We ran PBEsol on Ru₇Pt₃ (Amm2, No. 38) (uniaxial strain ε = +2.4% along [001]) and found that its calculated band-gap energy is 0.00 eV.

In the lab, La3NbO7 (Cmcm) shows a = 11.176, b = 7.639, c = 7.761 Å (polycrystal, X-ray diffraction, on the paper's own axes). When La3NbO7 (Cmcm) (+2.4% uniaxial strain along [100]) is calculated with r2SCAN, the cell parameter a is 11.45 Å, the lattice constant b is 7.480 Å, the unit-cell edge length c is 7.710 Å, the ρ_calc is 6.252 g cm⁻³, the average distance from each atom to its closest neighbor is 2.163 Å and the d_min(O–first shell) is 1.995 Å.

Measurements on AuMg (Pm-3m) find a volume of 17.31 Å³/atom (diffraction). When AuMg (P6₃/mmc, No. 194) is calculated with PET-MAD-S 1.6 (machine-learned potential), the volume is 20.7 Å^3/atom.

Experimentally, WO3 (P21/c) has a smallest direct gap of 3.5 eV (direct optical gap, photoelectrochemical). When hexagonal WO3 (P6/mmm) is calculated with GLLB-SC, the calculated lowest direct band-gap energy E_dir is 2.740 eV.

When ZrAl2Sn (Pmm2) is calculated with PBEsol (remark: doubtful), the mean carrier speed at the Fermi energy is 4.903 10⁵ m/s.

When Ag5CuSn2 (Pm) is calculated with PET-MAD-S 1.6 (machine-learned potential), the compression modulus is 83 GPa.

When SrCaO2 (P-6m2) is calculated with GW (G₀W₀@PBE), the calculated band-gap energy is 4.81 eV.

When Sc3BN4 (R-3m) is calculated with PBE0, the calculated lowest direct band-gap energy E_dir is 3.174 eV.

We ran r2SCAN on Nb3W3C2N4 (Cm) (+0.75% biaxial strain in the (001) plane) and found that its distance from N to its farthest first-shell neighbor is 2.264 Å and its strain perpendicular to the (001) plane is -0.470 %.

We ran rVV10 on SnCdS2 (P4/mmm) and found that its electronic density of states near the Fermi level (within about 0.2 eV) is 0.180 states/eV per atom, its Hill shear modulus is 28.99 GPa, its E_Hill is 75.10 GPa, its elastic stiffness constant C11 is 98.09 GPa, its elastic stiffness constant C12 is 54.65 GPa and its elastic stiffness constant C13 is 30.86 GPa.

We ran PBEsol on WPt₃Si₄ (Pm, No. 6) (remark: doubtful: it includes the strain energy of another functional's geometry) and found that its heat of formation is -0.56 eV per atom.

We ran PBEsol on a sheet of VNi3Te8 (+1.5% biaxial strain in its plane) and found that its electron work function is 4.57 eV.

We ran PW91 on MnZnAl₄Te₈ (C2, No. 5) and found that its magnetization M is 0.36 μ_B/atom.

When HfVO4 (Pc) is calculated with PET-OMat-S (machine-learned potential), the volume is 10.9 Å^3/atom.

When Ta6AlSiC4 (P-6m2) is calculated with MACE-MPA-0 (machine-learned potential), the volume is 12.9 Å^3/atom.

When hcp Sc (P63/mmc) is calculated with SCAN, the electronic density of states near the Fermi level (within about 0.2 eV) is 1.929 states/eV per atom and the mean carrier speed at the Fermi energy is 2.356 10⁵ m/s.